Simulation summary

* K2SrSnI6 in R3, #146: r2SCAN formation energy per atom -1.4 eV per atom
* CrFeP2 in Pmn2_1, #31: r2SCAN crystal density 5.71 g/cm^3, energy relative to competing phases 55 meV/atom, cohesive energy 4.19 eV per atom, electronic density of states at the Fermi level N(E_F) 0.33 per eV per atom
* SrCu2O3 in I4_1/amd, #141: r2SCAN+rVV10 theoretical min. direct gap 1.25 eV
* KHTeO4 in C2/c, #15: r2SCAN elastic shear modulus 27 GPa, tensile modulus 70 GPa
* Co2CrO6 in P-31m, #162: r2SCAN volume per atom 10 Å³/atom
* LaPdZn4Si2 in P4/mmm, #123: r2SCAN bulk modulus B_0 95 GPa
* Li6CS in P4/mmm, #123: r2SCAN+rVV10 volume per atom 11 Å³/atom
* CsLiCl2 in P4/nmm, #129: r2SCAN total magnetic moment per atom 0.0 Bohr magnetons per atom
* NaAsSeS in Cc: HSE06 theoretical energy gap 1.4 eV
* CuNiF5 in P-1: r2SCAN+U highest magnetic moment on any atom 1.67 μ_B, spontaneous magnetization 0.00 T, absolute spin polarisation at the Fermi level 100 %
* bismuth tungstate in Aea2, #41: r2SCAN+U volume per atom 14 Å³/atom [experimental value: Bi2WO6 (Pca21): volume = 13.55 Å³/atom (diffraction)]
* lanthanum cobaltite in Pnma, #62: r2SCAN+U crystal density 7.09 g/cm^3 [experimental value: LaCoO3 (R-3c): density = 7280 kg/m³ (298 K, from lattice constants)]